| Formula | Space group | Case | Method | Remark | Result | experiment |
|---|---|---|---|---|---|---|
| In2AlBAs4 | Cm | - | PET-OMAD-S (machine-learned potential) | - | shear modulus (Hill average) 32.83 GPa; Young's modulus (Hill average) 84.66 GPa; Poisson's ratio (Hill average) 0.289; Vickers hardness (empirical estimate) 4.957 GPa; longitudinal speed of sound in a polycrystal 4.628 km/s; transverse speed of sound in a polycrystal 2.519 km/s | - |
| Bi2S3 | - | sheet, +1% biaxial strain in its plane | GGA-PBEsol | - | hole mass (harmonic mean over directions) 1.450 m_e; energy relative to the unstrained cell 0.959 meV/atom; mean in-plane stress, positive in tension 0.407 N/m | - |
| MgSn3Zn2O6 | Pm | (001)-plane biaxial strain: -0.5% | revPBE+D3(BJ) | - | theoretical smallest direct gap 1.530 eV | - |
| HfVAlC | P3m1 | P3m1 chemical order, 50% hetero-pairs | MACE-MPA-0 (machine-learned potential) | - | volume 14.4 Å³ per atom | - |
| MgSnSiO5 | Amm2 | - | r²SCAN+SOC | doubtful | hole mass (harmonic mean over directions) 2.701 m_e | - |
| Eu5Sn2As6 | Pbam | - | PBE+U | - | lattice constant a 12.52 Å; lattice constant b 14.00 Å; lattice constant c 4.288 Å | a = 12.281, b = 13.941, c = 4.203 Å (150 K, diffraction, on the paper's own axes) |
| NbHfS3Te | P3m1 | at 0.5 gigapascals | r²SCAN+D3(BJ) | - | lattice constant a 3.555 Å; lattice constant c 12.30 Å; density 6.107 g/cm³; mean distance to the nearest neighbour 2.557 Å; mean distance from the Nb site to its 6 nearest neighbours 2.509 Å | - |
| Ge | R-3 | at 8 gigapascals | GGA-PBEsol | - | volume 18.6 Å³ per atom | Ge (Fd-3m) at ambient pressure: volume = 22.63 Å³/atom (diffraction) |
| AlTaO4 | I41md | +3% biaxial strain in the (001) plane, other dimensions held | GGA-PBE | - | theoretical band gap 2.70 eV | - |
| SnSeS | - | sheet, +1.5% biaxial strain in its plane | HSE06@PBE | - | ionization energy 6.72 eV | - |
| ζ-Nb4C3 | - | uniaxially strained by -0.5% along [11-20] | MACE-MPA-0 (machine-learned potential) | doubtful: the cells may differ in a second way, such as a distortion that only some of them made, so their differences needn't come from the stated change | volume 12.6 Å³ per atom | - |
| VPt2Te6 | C2/m | - | r²SCAN+rVV10 | - | volume 25.8 Å³ per atom | - |
| MgS | P63mc | - | DFT-LDA | - | theoretical band gap 3.37 eV | - |
| AuO2 | I41/amd | - | PBE+D3(BJ) | - | volume 14.0 Å³ per atom | - |
| CuInTe2 | I-42d | - | PET-OMat-S (machine-learned potential) | - | volume 31.2 Å³ per atom | volume = 29.33 Å³/atom (diffraction) |
| CdPbTe2 | R3m | - | GGA-PBEsol | - | lowest optical phonon at the zone centre (negative if imaginary) 14.01 cm⁻¹ | - |
| BiSb3Se3Te3 | - | sheet, +3% uniaxial strain in its plane, at right angles to a shortest lattice vector, other dimensions held | HSE06@PBE | doubtful | electron affinity 4.67 eV | - |
| K4CdP2 | R-3m | - | r2SCAN meta-GGA | without LO-TO splitting | highest zone-center phonon 345 cm⁻¹ | highest zone-centre phonon = 355 cm⁻¹ (powder, far-infrared absorption) |
| BaMnPbAs | Imm2 | - | vdW-DF-cx | - | density of states at the Fermi level 0.516 states/eV per atom; largest spin moment on one atom 3.682 μB | - |
| InGaO2 | - | sheet | GGA-PBE | - | mean in-plane Young's modulus of the sheet 90.32 N/m | - |
| CdSiO3 | R32 | - | GGA-PBE | - | volume 10.6 Å³ per atom | CdSiO3 (P21/c): volume = 12.62 Å³/atom (293 K, diffraction) |
| SrHfO3 | P4/mbm | - | SevenNet-l3i5 (machine-learned potential) | - | formation energy -3.39 eV per atom | SrHfO3 (monoclinic): formation enthalpy = -1783.6 kJ/mol (298 K) |
| ZrSn3S7Se | - | nanosheet | AM05 | - | theoretical smallest direct gap 0.549 eV | - |
| In2TeSe | - | nanosheet, in-plane εxx = εyy = +0.75% | GGA-PBEsol | - | energy relative to the unstrained cell 0.674 meV/atom; mean in-plane stress, positive in tension 0.444 N/m | - |
| Ge2Si3C3Sn2 | P3m1 | - | DFT-LDA | - | volume 15.7 Å³ per atom | - |
| SrNi2As2 | P4/nmm | - | PET-OMat-S (machine-learned potential) | - | formation energy -0.65 eV per atom | - |
| CuIn5Se8 | P-42m | (001)-plane biaxial strain: -1% | PET-OMAD-S (machine-learned potential) | - | volume 26.9 Å³ per atom | - |
| Sr5V4O15 | P-3m1 | - | r2SCAN meta-GGA | - | magnetic moment 0.00 μB per atom | - |
| cubic CsPbBr3 | Pm-3m | at 0.5 gigapascals | GGA-PBE | - | volume 42.3 Å³ per atom | CsPbBr3 (Pm-3m) at ambient pressure: volume = 40.45 Å³/atom (diffraction) |
| Li2CoMn3O8 | R3m | (0001) plane strained biaxially by +1%, remaining dimensions unchanged | GGA-PBEsol | - | mean distance to the nearest neighbour 1.895 Å; shortest distance from Co to its first shell of neighbours 1.888 Å; longest distance from Co to its first shell of neighbours 1.962 Å | - |
| In2GaAl2As5 | R3m | (11-20)-plane biaxial strain: -2% | GGA-PBEsol | - | volume 24.3 Å³ per atom | - |
| Ga3AlN3P | P3m1 | - | PET-MAD-S 1.6 (machine-learned potential) | - | formation energy -0.54 eV per atom | - |